Experiment gives Co (P63/mmc) a density of 8.9 g/cm³ (hexagonal, 298 K) and a cohesive energy of 4.44 eV per atom (heat of atomization). Within r²SCAN, hcp cobalt metal is found to have a density of 9.21 g/cm3, a decomposition energy (negative if stable) of 34 meV per atom, a cohesive energy per atom of 4.70 eV per atom and a total density of states (TDOS) at E$_{F}$ of 0.79 per eV per atom.
Within r²SCAN+DMFT at 600 K with a fixed double counting, Nb3W3Mn7 (R3m) (double counting: fixed, bands: r2scan, kelvin: 600) is found to have a magnetic-ion contribution to the states at the poorer edge of the DMFT gap (0 if there is no gap or a wide band sets it) of 0.00 %.
NaCu2ScF8 (P4/mcc) was studied in r²SCAN+U, where its E$_{f}$ equals -2.88 eV per atom.
Within r²SCAN+U, BaCo$_{2}$O$_{3}$ (Cmc2$_{1}$) is found to have an E$_{f}$ of -1.79 eV per atom.
Within r²SCAN, cryolite-type K₃DyF₆ is found to have a cell volume per atom of 18.5 Å³ per atom.
Fe$_{2}$O(SO$_{4}$)$_{2}$·8H$_{2}$O (P-1) was studied in r²SCAN+U, where its cell volume per atom equals 10.7 Å³ per atom.
Ni$_{4}$Pd$_{3}$Cu (P4mm) was studied in r²SCAN, where its modulus of rigidity equals 68 GPa and its modulus of elasticity equals 182 GPa.
Experimentally, MgSe (rock-salt, Fm-3m) has an electronic permittivity of 5.95. MgSe (F-43m) was studied in r²SCAN, where its ε$_{∞}$ (r2SCAN) equals 3.31.
Within HSE, SrMgFe4O8 (P63/mcm) is found to have a theoretical smallest direct band-gap energy E$_{g}$,dir of 4.73 eV and a density of 4.45 g/cm3.
CuFeNbO6 (P42nm) was studied in r²SCAN+U (remark: the magnetic order is undecided), where its magnetic moment per atom equals 0.00 μB/atom.
Within r²SCAN+rVV10, GaCrGeS$_{5}$ (P-1) is found to have a magnetic moment per atom of 0.00 μB/atom.
Within r²SCAN+rVV10, Ag4Se (Cmcm) is found to have a cell volume per atom of 17.9 Å³ per atom.
Ca3Ti3Cu5 (Pmmn) (no spin) was studied in r²SCAN, where its cell volume per atom equals 19.6 Å³ per atom.
GeTeS$_{4}$ (Pbca) was studied in r²SCAN+rVV10, where its density equals 3.71 g/cm3, its decomposition energy (negative if stable) equals 35 meV per atom and its cohesive energy per atom equals 3.31 eV per atom.
Within r²SCAN+rVV10, Cu4Bi2O (Amm2) is found to have an E$_{f}$ of -0.11 eV per atom.
Within r²SCAN, Zr$_{4}$RuSi$_{4}$ (C2/m) is found to have a density of 6.22 g/cm3, a decomposition energy (negative if stable) of 11 meV per atom, a cohesive energy per atom of 6.28 eV per atom and a total density of states (TDOS) at E$_{F}$ of 0.43 per eV per atom.
Within r²SCAN, the (13-41) facet of BeB$_{2}$O$_{4}$ (R-3) is found to have a specific surface energy of 1.50 J m-2.
Ga$_{2}$SiTe (I-42d) was studied in r²SCAN+rVV10, where its density equals 4.81 g/cm3, its decomposition energy (negative if stable) equals 28 meV per atom and its cohesive energy per atom equals 3.53 eV per atom.
Within r²SCAN, the (201) surface of VO (C2/m) is found to have a specific surface energy of 1.66 J m-2.
When MgSiO3 (Pbca) is measured, the volume is 10.39 Å³/atom (diffraction). Within r²SCAN, MgSiO$_{3}$ (magnesium metasilicate) (R32) is found to have a cell volume per atom of 8.6 Å³ per atom.
Ba$_{4}$CuInBi$_{4}$ (Pna2$_{1}$) was studied in r²SCAN, where its E$_{f}$ equals -0.86 eV per atom.
Within r²SCAN, LiCuMn$_{3}$Te$_{4}$ (Pna2$_{1}$) is found to have a maximum altermagnetic spin splitting of 0.31 eV, an average altermagnetic spin splitting of 0.082 eV and an altermagnetic (AM) stabilisation energy ΔE = min(E$_{non}$-AM) − min(E$_{AM}$) of 12.8 meV per magnetic atom.
Within r²SCAN, LiSc2O3 (C2/m) is found to have a density of 3.89 g/cm3, a decomposition energy (negative if stable) of 56 meV per atom, a cohesive energy per atom of 6.21 eV per atom and a total density of states (TDOS) at E$_{F}$ of 0.33 per eV per atom.
LiMnMoO4F (Cc) was studied in r²SCAN+U, where its magnetic moment per atom equals 0.00 μB/atom.